First-principles data

r2SCAN meta-GGA predicts that ordered Ta0.5Nb0.5SbO5 (No. 6) has a volume per atom of 14 Å3/atom.

PBE+D3(BJ) predicts that LiGaSSe (No. 164) (on the lattice of InGaSSe) has an average nearest-neighbor distance of 2.451 Å and an average distance from the Li site to its 4 nearest neighbors of 2.462 Å.

GGA-PBEsol predicts that CoAl (No. 198) (+1% uniaxial strain along [001]) has a volume per atom of 12 Å3/atom.

TPSS gives NaI (Fm-3m) (+0.5% biaxial strain in the (111) plane) a harmonic mean of the directional hole effective masses of 0.823 m₀, an energy relative to the unstrained structure of 0.039 meV per atom and a mean in-plane normal stress in the tension-positive convention of 0.135 GPa.

In the lab, AlN (F-43m) shows a band gap of 5.34 eV (zinc blende, indirect). GW (G₀W₀@PBE) predicts that AlN (F-43m) has a calculated band-gap energy of 4.7 eV.

DFT-LDA predicts that NbWMoSi6 (No. 42) (+1.6% biaxial strain in the (001) plane) has a D(E) averaged from about 0.2 eV below to about 0.2 eV above E_F of 0.298 states/eV per atom.

PET-OMat-S (machine-learned potential) predicts that ZnCr2O4 (I41/amd) (remark: doubtful) has a softest optical mode frequency at q = 0 (negative if unstable) of 177.0 cm⁻¹.

r2SCAN meta-GGA predicts that Sc5BN6 (No. 156) has a volume per atom of 13 Å3/atom.

GGA-PBE predicts that HfAgGa2 (No. 123) (-3% biaxial strain in the (001) plane) (remark: doubtful) has an energy relative to the unstrained structure of 19.24 meV per atom.

GGA-PBEsol predicts that Au2N3I (No. 166) has a volume per atom of 16 Å3/atom.

PET-OMat-S (machine-learned potential) predicts that Mn3Co3AsP2 (No. 174) has a second-order elastic constant C44 of 81.51 GPa, a Poisson's ratio (Voigt–Reuss–Hill average) of 0.285, a polycrystalline longitudinal elastic wave velocity v_l of 6.018 km s⁻¹, a speed of sound (shear waves, polycrystal) of 3.299 km s⁻¹ and a Debye temperature from elastic wave velocities of 480.4 K.

In the lab, CdS (F-43m) shows a volume of 24.81 Å³/atom (diffraction). GGA-PBE predicts that cubic CdS (No. 216) has a volume per atom of 26 Å3/atom.